{"compound": "Co3CuN", "space_group": "Pm-3m", "method": "LDA", "atomic volume [Å³ per atom]": 9.8}
{"compound": "CsVP2", "space_group": "Fd-3m", "method": "r2SCAN", "volumetric mass density [g/cm^3]": 3.151, "average distance from each atom to its closest neighbor [Å]": 2.692, "a-axis length [Å]": 10.12, "mean bond length between the P site and its 2 nearest neighbours [Å]": 2.191}
{"compound": "SrAuSn", "space_group": "P4/nmm", "method": "SevenNet-l3i5 (machine-learned potential)", "remark": "without LO-TO splitting", "ω_max(Γ) [cm⁻¹]": 113}
{"compound": "MgZnO2", "space_group": "P-4m2", "method": "QSGW", "calculated direct gap Eg,dir [eV]": 5.558, "experimental value": "MgZnO2 (alloy, P63mc): band gap 4.5 eV (film)"}
{"compound": "Mg2IrCuN2", "space_group": "Pmmm", "method": "r2SCAN", "frequency of the lowest Γ-point optical mode (negative values denote imaginary frequencies) [cm⁻¹]": -98.88}
{"compound": "Cu3AsSe4", "space_group": "I-42m", "system": "+1.5% shear strain between [110] and [001]", "method": "r²SCAN+D4", "density of states N(E) averaged over approximately EF ± 0.2 eV [states/eV per atom]": 0.243, "E_strain [meV/atom]": 0.550, "shear component of the stress tensor [GPa]": 0.555}
{"compound": "KAgHfF6", "space_group": "P312", "method": "r2SCAN", "formation energy per atom [eV per atom]": -3.21}
{"compound": "Li3HF2", "space_group": "C2/c", "method": "PBEsol", "direction-averaged optical dielectric constant": 2.492, "n∞ (orientational average)": 1.579}